First-principles data

We ran DFT (r2SCAN) on VNi15Al4 (R-3m) and found that its calculated bandgap energy is 0.00 eV. When WMoO4 (P-1) is calculated with r²SCANh, the calculated bandgap energy is 0.58 eV. When MgTaO4 (P-1) is calculated with hybrid DFT (HSE06), the calculated bandgap energy is 4.80 eV. We ran an optimally tuned hybrid with spin-orbit coupling on bismuth orthotantalate (P-1) and found that its calculated bandgap energy is 4.13 eV. As measured, BiTaO4 (P-1) has a band gap of 3.06 eV (powder, UV-vis diffuse reflectance). When Cs2NaGaP2 (Ibam) is calculated with hybrid DFT (HSE06), the calculated bandgap energy is 2.16 eV. We ran hybrid DFT (HSE06) on indium sesquiselenide (P-3m1) and found that its calculated bandgap energy is 0.61 eV. Experimentally, In2Se3 (phase not stated) has a band gap of 1.25 eV (298 K). We ran DFT (r2SCAN) on Na3Li (Immm) and found that its calculated bandgap energy is 0.00 eV. We ran hybrid DFT (HSE06) on KTb2CuS4 (Cmcm) (remark: 4f levels left out) and found that its calculated bandgap energy is 1.90 eV. We ran evGW0 on BaPt(AsO4)2 (C2/m) and found that its calculated bandgap energy is 4.25 eV. We ran hybrid DFT (HSE06) on silver metagermanate (P212121) and found that its calculated bandgap energy is 1.29 eV. When Ag2GeO3 (phase not stated) is measured, the band gap is 1.8 eV. We ran hybrid DFT (HSE06) on double perovskite Sr2CaUO6 and found that its calculated bandgap energy is 4.14 eV. We ran hybrid DFT (HSE06) on Pb4Sn11TaTe16 (Cm) and found that its calculated bandgap energy is 0.00 eV. When tungsten(IV) sulfide (R3m) is calculated with HSE06+D3, the calculated bandgap energy is 1.32 eV. In the lab, WS2 (R3m) shows an optical gap of 2.07 eV (3R). We ran hybrid DFT (HSE06) on CrTeCl (P3m1) and found that its calculated bandgap energy is 0.82 eV. We ran hybrid DFT (HSE06) on Na2CdGeS4 (I-4) and found that its calculated bandgap energy is 3.44 eV. When Mg2InPN4 (Pmn21) is calculated with DD-r²SCANH with spin-orbit coupling, the calculated bandgap energy is 3.94 eV. We ran r²SCAN+D4 on HgC4N2H14Cl4 (P21/c) and found that its calculated bandgap energy is 2.64 eV. We ran hybrid DFT (HSE06) on K4Zn3F10 (I4/mmm) and found that its calculated bandgap energy is 6.55 eV. When Mg4Nb6O19 (I23) is calculated with hybrid DFT (HSE06), the calculated bandgap energy is 3.84 eV. When Ca2CdAs2 (Cmc21) is calculated with hybrid DFT (HSE06), the calculated bandgap energy is 1.62 eV. Experiment gives it a band gap of 1.0 eV (UV/vis absorption). We ran DFT (r2SCAN) on LaZnPb (P63/mmc) and found that its calculated bandgap energy is 0.00 eV. We ran r²SCAN+rVV10 on cadmium tetrabromoaluminate (Pc) and found that its calculated bandgap energy is 3.72 eV. We ran DFT (r2SCAN) on corundum-type dirhodium trioxide and found that its calculated bandgap energy is 0.98 eV. Experimentally, Rh2O3 (R-3c) has a band gap of 1.4 eV (I). When Ba3LaV3O12 (Cm) is calculated with hybrid DFT (HSE06), the calculated bandgap energy is 5.05 eV.